Calculated properties

Calculations on Ti2Ag2C in R-3m with MS-PBEl yield a computed band gap of 0.00 eV.
With HSE12s, we obtain for Cd₅SSe₂Te₂ in R3m a volume of 24.4 Å³ per atom.
With rMS-RPBEl, we obtain for Fe₃Pd₂ in I4/mmm a volume of 13.2 Å³ per atom.
Calculations on PtPd in P6̄m2 with PET-OMAD-S (machine-learned potential) yield a shear modulus (Hill average) of 48.56 GPa, a Young's modulus (Hill average) of 136.3 GPa, an elastic constant C11 of 340.5 GPa, an elastic constant C12 of 221.5 GPa, an elastic constant C13 of 171.3 GPa and an elastic constant C33 of 322.5 GPa.
Calculations on CaZnAl in P4/nmm with HSE06 yield a computed band gap of 0.00 eV.
With LDA, we obtain for Ga2B5N6P in R3m a formation energy of -0.77 eV per atom.
Calculations on Mg5ZnTe6 in P-31m (-1% uniaxial strain along [0001]) with r2SCAN yield an energy relative to the unstrained cell of 0.713 meV/atom and a uniaxial stress, positive in tension of -0.883 GPa.
With rigid-ion Morse (force field), we obtain for LiNbO3-type zinc metagermanate (+1% [112̄0] uniaxial strain) an energy relative to the unstrained cell of 0.990 meV/atom and a uniaxial stress, positive in tension of 3.313 GPa.
With r2SCAN, we obtain for AuAg4Sn in C2/m a density of 11.29 g/cm³, a mean distance to the nearest neighbour of 2.888 Å, a lattice constant a of 9.328 Å, a lattice constant b of 4.284 Å, a lattice constant c of 5.855 Å and a β of the conventional cell of 110.1 °.
Calculations on K₂NbRuO₆ in Fm3̄m with r2SCAN yield a resistivity at 300 K of 22.9 μΩ cm.
With B1WC, we obtain for K₂H₂S in C2/c a computed band gap of 4.86 eV.
With r2SCAN+rVV10, we obtain for hexagonal boron nitride (+0.75% [11̄00] uniaxial strain) (remark: without LO-TO splitting) a highest zone-center phonon frequency of 1360 cm⁻¹. Experimentally, unstrained BN (hexagonal, AA' stacking, P63/mmc) has a highest zone-centre phonon of 1366 cm⁻¹ (Raman spectroscopy).
With AM05, we obtain for LaNi₂As₂ in P3̄m1 a density of states within about 0.2 eV of the Fermi level of 0.681 states/eV per atom.
With PBEsol, we obtain for Sc₂NiZn in Amm2 (in the Y₂NiZn lattice) a density of states within about 0.2 eV of the Fermi level of 1.053 states/eV per atom and a mean Fermi velocity of 2.433 10⁵ m/s.
Calculations on BaTiN₂ in I4̄2d with r2SCAN-L yield a volume of 17.0 Å³ per atom.
Calculations on Mo₂AsP in Imm2 with r2SCAN yield a density of states within about 0.2 eV of the Fermi level of 0.628 states/eV per atom, a mean Fermi velocity of 3.676 10⁵ m/s, a Drude plasma energy (mean over directions) of 4.150 eV and a resistivity times mean free path, ρλ (mean over directions) of 12.16 10⁻¹⁶ Ω m².
Calculations on SrCaIr2Fe2Si4 in C222 with PET-OMat-S (machine-learned potential) yield a formation energy of -0.66 eV per atom.
Calculations on Cu3Ti-type Cu₃Sn (under biaxial strain of -0.8% in the (001) plane) with SevenNet-l3i5 (machine-learned potential) (remark: without LO-TO splitting) yield a highest zone-center phonon frequency of 216 cm⁻¹.
Calculations on Mg₂Bi₂AsP in C2 with SCAN+rVV10 yield a volume of 26.6 Å³ per atom.
Calculations on CdIn2SnO6 in R3 with r2SCAN+D3(BJ) yield a lowest optical phonon at the zone centre (negative if imaginary) of 107.7 cm⁻¹, a mean electronic relative permittivity of 4.411 and a long-wavelength refractive index (mean over directions) of 2.100.
With r2SCAN, we obtain for Ti₃Ag in Pm3̄n (-3% biaxial strain parallel to (001), zero out-of-plane strain) a density of states within about 0.2 eV of the Fermi level of 1.040 states/eV per atom, an energy relative to the unstrained cell of 31.01 meV/atom and a mean in-plane stress, positive in tension of -10.72 GPa.
With PBEsol, we obtain for Ge₂Sn₄SiC in Amm2 (+0.8% [100] uniaxial strain) (remark: without LO-TO splitting) a highest zone-center phonon frequency of 494 cm⁻¹.
With HSE06+D3(BJ), we obtain for Y₂SeO₅ in Aem2 a computed smallest direct gap of 4.790 eV and a hole mass (harmonic mean over directions) of 1.849 m_e.
Calculations on TeSe₂ in C2/m (under uniaxial strain of +2% in the [001] direction, other dimensions fixed) with rVV10 yield a lowest optical phonon at the zone centre (negative if imaginary) of -74.23 cm⁻¹.